Within r2SCAN+rVV10, AlB2P3O12 (Cc) is found to have a V/N of 14.2 A^3/atom.
Experiment gives B2O3 (P3121) a volume of 9.05 Å³/atom (diffraction). B2O3 (P32) was studied in r2SCAN, where its V/N equals 7.3 A^3/atom.
Within r2SCAN+rVV10, K3Cu3As2 (R-3m) is found to have a calculated E_P at the smallest direct gap of 2.50 eV.
Within linear response in PBEsol, Au₄PbSb₃ (Imm2, orthorhombic) is found to have an electron-phonon interaction constant λ of 0.58.